Simulation summary

Q: What does HSE06+D3 give for Ag2BeSiTe4 in I-42m?
A: The volume is 27 Å³ per atom.

Task: estimate the r2SCAN result for Zr3RuO in Cmcm.
Answer: volume 17 Å³ per atom

Q: What does r2SCAN give for chalcopyrite ZnGeSb2?
A: The volume is 28 Å³ per atom.

Task: estimate the r2SCAN result for Ca3Pt3Ga in Cmcm.
Answer: volume 22 Å³ per atom

Task: estimate the r²SCAN+rVV10 result for Bi24RuAs7S48 in P1.
Answer: volume 25 Å³ per atom

Task: estimate the r²SCAN+rVV10 result for NiAl31Bi16Sb16 in C2.
Answer: volume 30 Å³ per atom

Task: estimate the r2SCAN result for MgSc5N6 in C2/m.
Answer: volume 11 Å³ per atom

Q: What does r²SCAN+rVV10 give for K6Si2O7 in P2_1/c?
A: The volume is 17 Å³ per atom.
When K6Si2O7 (P21/c) is measured, the volume is 17.05 Å³/atom (diffraction).